Simulation summary

At the PBE level, C14 Laves phase Au$_2$K shows a cell volume per atom of 24 Å3/atom. As measured, it has a volume of 22.34 Å³/atom (diffraction).

At the LDA level, a neutral native Ga interstitial (Ga$_{\mathrm{i}}$) in GaP (R$\bar{3}$m) (supercell size: 28 atoms) shows a calculated width of the largest electronic gap close to E$_F$ of 0.465 eV and a calculated HOMO-LUMO energy gap ΔE$_{HL}$ of 0.000 eV. Measurements on undoped GaP (phase not stated) find a band gap of 2.34 eV (1.6 K, donor-acceptor pair luminescence).

According to PET-OMat-S (machine-learned potential), Fe incorporated on the Cu sublattice (FeCu) in Al$_4$Cu$_2$CoIr (Cmm2) (on 1 of 8 sublattice sites) has a ΔE$_{sub}$ of 0.8 eV.

At the HSE06@PBE level, the (110) surface of In$_2$Si$_2$O$_7$ (C2/m) (thickness t = 15.7 Å) shows a valence band maximum below the vacuum level of 8.6 eV.

At the r2SCAN level, the (11$\bar{2}$0) surface of PbFCl (P6$_3$/mmc) (thickness t = 4.3 Å) shows a nearest-neighbor distance averaged over all atoms of 2.448 Å, a slab thickness between the outermost nuclei of 2.309 Å and a shortest interatomic distance of 2.256 Å.

At the LDA level, the (11$\bar{2}$0) surface of ordered Sn$_{0.5}$Ge$_{0.25}$Si$_{0.25}$ (R3m) (slab thickness 6.3 Å, H-passivated) shows a calculated VBM–CBM gap of 1.0 eV.

According to r2SCAN, filled skutterudite EuRu4P12 has a max. atomic spin moment m$_s$ of 6.626 μB.

At the PBE level, a neutral Ge-site vacancy (VGe) (site 1 of 2) in ordered Ge$_{0.3}$Si$_{0.7}$ (Imm2) (Si-rich environment, 30 atoms per supercell) (remark: doubtful: it includes the strain energy of another functional's geometry) shows a formation enthalpy of 3.4 eV.

At the r2SCAN level, O incorporated on the N sublattice (ON) (next to 3 Hf and 3 Zr) in ordered Hf$_{0.25}$Zr$_{0.75}$N (P$\bar{6}$m2) (on 1 of 16 sublattice sites) (remark: doubtful) shows a ΔE$_{sub}$ of -1.7 eV.

At the PBEsol level, a neutral Sc-site vacancy (VSc) in B1 ScN (supercell size: 32 atoms) (remark: doubtful) shows a net spin magnetisation per cell of 1 μB.

According to HSE06@PBE, HfSSe (P2$_1$/m) has a calculated VBM–CBM gap of 1.5 eV.

At the PBE level, the (100) surface of Bi2O2S (I4/mmm) (3.8 Å film) shows a conduction band minimum below the vacuum level of 3.3 eV.